Computed values

Formula & Symmetry & Case & Functional & Remark & Result & experiment \\
\hline
ScFe₆Ge₆ & P6/mmm & +1.5% shear strain between [1-100] and [11-20] & PBE & - & mean density of states in a window of roughly ±0.4 eV centred on EF 0.793 states/eV per atom; electron spin polarization in an energy window around EF -21.84 %; largest local magnetic moment (spin contribution) 1.899 μ_B; strain energy per atom 0.739 meV per atom; shear stress τ 1.125 GPa & unstrained ScFe6Ge6 (P6/mmm): ordered moment 1.52 μB (for Fe, 2 K, powder neutron diffraction) \\
Sn₂Si₄C₅Ge & Pm & - & PBEsol & - & mean density of states in a window of roughly ±0.4 eV centred on EF 0.087 states/eV per atom & - \\
TiPt₃SSe₇ & P3m1 & +1.2% biaxial strain in the (11-20) plane & PBE+D3(BJ) & - & mean density of states in a window of roughly ±0.4 eV centred on EF 0.293 states/eV per atom; electron spin polarization in an energy window around EF 8.61 %; largest local magnetic moment (spin contribution) 0.097 μ_B; strain energy per atom 1.973 meV per atom; ⟨σ∥⟩ (tension positive) 1.287 GPa & - \\
Rh₅B₄ & P6₃/mmc & +2.4% biaxial strain in the (10-10) plane & PBEsol & doubtful & mean density of states in a window of roughly ±0.4 eV centred on EF 0.335 states/eV per atom & - \\